rutile-type zirconium oxide by CHGNet 0.3.0 (machine-learned potential) → lowest optical phonon at the zone centre (negative if imaginary) 112.3 cm⁻¹
PbZnTe2, sheet, +0.5% biaxial strain in its plane by PBE → lowest optical phonon at the zone centre (negative if imaginary) 17.84 cm⁻¹
Sn3SSe2 [P-3m1] by MACE-MPA-0 (machine-learned potential) → lowest optical phonon at the zone centre (negative if imaginary) 24.01 cm⁻¹
wurtzite beryllium selenide by PBEsol → lowest optical phonon at the zone centre (negative if imaginary) 94.86 cm⁻¹, mean electronic relative permittivity 6.122; vs experiment: BeSe (F-43m): electronic permittivity = 6.1
Hf3TiS8 [P-4m2] by SevenNet-l3i5 (machine-learned potential) → lowest optical phonon at the zone centre (negative if imaginary) -62.08 cm⁻¹
L10 PtPd, +1.5% biaxial strain in the (001) plane by EAM (force field) → lowest optical phonon at the zone centre (negative if imaginary) 121.9 cm⁻¹
Ga2AlAs3 [Imm2], +2% biaxial strain in the (001) plane by GFN1-xTB (tight binding) → lowest optical phonon at the zone centre (negative if imaginary) 63.93 cm⁻¹
Ga2TeSe, sheet, -0.5% biaxial strain in its plane by PBE → lowest optical phonon at the zone centre (negative if imaginary) 48.22 cm⁻¹
SnSi9 [I-4], on the lattice of GeSi9 by GFN1-xTB (tight binding) → lowest optical phonon at the zone centre (negative if imaginary) 95.81 cm⁻¹
SnGeSTe [R3m], -3.6% biaxial strain in the (0001) plane, other dimensions held by CHGNet 0.3.0 (machine-learned potential) → lowest optical phonon at the zone centre (negative if imaginary) -78.12 cm⁻¹
HfTa3Si4 [No. 25] by MACE-MPA-0 (machine-learned potential) → lowest optical phonon at the zone centre (negative if imaginary) -68.64 cm⁻¹
BaPbSn2O6 [No. 8] by MACE-MPA-0+D3(BJ) (machine-learned potential) → lowest optical phonon at the zone centre (negative if imaginary) -39.63 cm⁻¹
LaCuZn [No. 44] by PET-OMat-S (machine-learned potential) → lowest optical phonon at the zone centre (negative if imaginary) 50.61 cm⁻¹
nickel monoaluminide (NiAl) [No. 166] by PBEsol → lowest optical phonon at the zone centre (negative if imaginary) 199.2 cm⁻¹
AuIn2Sn2 [No. 107] by PBEsol → lowest optical phonon at the zone centre (negative if imaginary) 23.58 cm⁻¹
4H-germanium by PET-MAD-S 1.6 (machine-learned potential) → lowest optical phonon at the zone centre (negative if imaginary) 47.82 cm⁻¹
ZrSnS4 [No. 164] by PBE+D3(BJ) → lowest optical phonon at the zone centre (negative if imaginary) 28.52 cm⁻¹, mean electronic relative permittivity 8.923, long-wavelength refractive index (mean over directions) 2.987
LiPtO6Cl [No. 149] by PBE → lowest optical phonon at the zone centre (negative if imaginary) 102.2 cm⁻¹
ScTlSe2 [No. 166], -3.6% uniaxial strain along [0001] by PET-OMat-S (machine-learned potential) → lowest optical phonon at the zone centre (negative if imaginary) 50.60 cm⁻¹
wurtzite cadmium telluride, -0.5% biaxial strain in the (0001) plane by Stillinger-Weber (force field) → lowest optical phonon at the zone centre (negative if imaginary) 53.43 cm⁻¹
trirutile-type lithium hexafluorotitanate, -1.5% uniaxial strain along [100] by PBE → lowest optical phonon at the zone centre (negative if imaginary) 76.86 cm⁻¹, mean electronic relative permittivity 2.432, long-wavelength refractive index (mean over directions) 1.560
TiWAl6 [No. 123], -0.8% biaxial strain in the (001) plane by EAM (force field) (remark: doubtful: it relaxed to a cell whose proportions differ from the given one's by over 8%) → lowest optical phonon at the zone centre (negative if imaginary) 86.75 cm⁻¹
Ga3AlP2As2 [No. 8], -0.75% uniaxial strain along [001] by PBE → lowest optical phonon at the zone centre (negative if imaginary) 65.95 cm⁻¹
rutile TiO2 [P42/mnm], -2% uniaxial strain along [100] by PBEsol → lowest optical phonon at the zone centre (negative if imaginary) 87.23 cm⁻¹, mean electronic relative permittivity 7.980, long-wavelength refractive index (mean over directions) 2.825; vs experiment: unstrained TiO2 (rutile, P42/mnm): electronic permittivity = 7.33 (low temperature), refractive index = 2.903 (at 589 nm, higher of two principal indices)